zincblende Si₀.₅Ge₀.₅ (F-43m, No. 216), under 2 GPa; GFN1-xTB (tight binding); atomic volume 22.6 Å^3/atom
Si (elemental silicon); PBEsol; theoretical energy gap 0.51 eV [experiment: band gap = 1.1 eV (diamond cubic)]
Cs2FI (P4/mbm); GW (G0W0@PBE); theoretical energy gap 5.39 eV
GeBi2Te4 (R-3m), +1% biaxial strain in the (0001) plane; rev-vdW-DF2; a-axis lattice constant 4.402 angstrom; c 41.01 angstrom; calculated density 7.245 g/cm³; avg. NN distance rNN 3.060 angstrom; d_min(Bi–first shell) 3.084 angstrom; maximum distance from Bi to its first-shell neighbors 3.279 angstrom [experiment: unstrained GeBi2Te4 (hexagonal, R-3m): density = 7.54 g/cm³; unstrained GeBi2Te4 (trigonal, R-3m): a = 4.322 Å]
ScInO₃ (R32, No. 155), +1% isotropic strain within the (0001) plane; PBEsol; electron band mass 0.34 m0
Pb3C2Ge (P63mc); PET-OMat-S (machine-learned potential); G_VRH 19.84 GPa; aggregate Young's modulus Y (VRH) 52.87 GPa; C11 77.74 GPa; C12 30.73 GPa; C13 45.45 GPa; C33 77.00 GPa
ordered In₀.₅Al₀.₅Bi (Pmmm, No. 47), [001]–[100] shear strain: +1.8%; PBE; avg. NN distance rNN 3.086 angstrom; d_min(In–first shell) 3.086 angstrom; maximum distance from In to its first-shell neighbors 3.389 angstrom
PbZnTe₂ (I4/mcm, No. 140); LDA (remark: doubtful: it includes the strain energy of another functional's geometry); enthalpy of formation 0.12 eV atom⁻¹
Li₂ReNi₃O₈ (R-3m, No. 166); PBE+U; enthalpy of formation -1.67 eV atom⁻¹
AgCu₄As₃S₄ (Pm, No. 6), under 8 GPa; PBE; a-axis lattice constant 5.050 angstrom; cell parameter along the b axis 3.717 angstrom; c 11.27 angstrom; calculated density 5.658 g/cm³; avg. NN distance rNN 2.256 angstrom; d_min(S–first shell) 2.188 angstrom
Bi2Sb2S3Se3 (R3m), at 2 GPa; HSE03; theoretical energy gap 0.44 eV
pyrophanite (manganese metatitanate) (R-3, No. 148); PBE; maximum site-projected spin moment 4.664 μB [experiment: ordered moment = 4.55 μB (I, for Mn, neutron diffraction)]
ordered Sn₀.₇₅Si₀.₇₅Ge₀.₅C (P3m1, No. 156); r2SCAN+rVV10; atomic volume 16.9 Å^3/atom
RbTlTe₂ (P6₃/mmc, No. 194); WC; atomic volume 36.8 Å^3/atom
SnPtS₂Te₂, ultrathin sheet; r2SCAN; theoretical energy gap 0.27 eV
Sc₅YN₆ (P4/mmm, No. 123); PBEsol; bulk modulus 200 GPa
Sn₃N₄ (tritin tetranitride) (P31c, No. 159); HSE06@PBE; theoretical energy gap 1.17 eV [experiment: Sn3N4 (γ, spinel, Fd-3m): band gap = 1.6 eV (direct, approximate)]
AlCl₃ (aluminium trichloride) (C2/m, No. 12), +1.5% isotropic strain within the (001) plane; PBE+D3(BJ); lowest optical-branch frequency at the BZ center (negative for an imaginary mode) 109.2 cm^-1; orientationally averaged electronic relative permittivity εr,∞ 3.065; static refractive index n(0) averaged over directions 1.751 [experiment: unstrained AlCl3 (C2/m): refractive index = 1.56 (at 589 nm)]
V₆CN₅ (P2/m, No. 10), +1% isotropic strain within the (001) plane; GFN1-xTB (tight binding); E_strained − E_unstrained 2.015 meV/atom; average in-plane stress (tensile positive) 2.766 GPa
CdZrO₂Br₂ (P4mm, No. 99), using the PbZrO₂Br₂ cell parameters; PBE+rVV10L; theoretical direct gap Eg,dir 1.542 eV
NaPSeTe (P3m1, No. 156), under 1.5 GPa; PBEsol; atomic volume 29.5 Å^3/atom
VSn₂PtS₈, ultrathin sheet, both in-plane lattice constants changed by -1.6%; LDA; magnetic moment 0.08 μB/atom
Pb₂CGe (P3m1, No. 156), under 8 GPa; WC; theoretical energy gap 0.00 eV
La5ScO9 (R3); WC; enthalpy of formation -3.56 eV atom⁻¹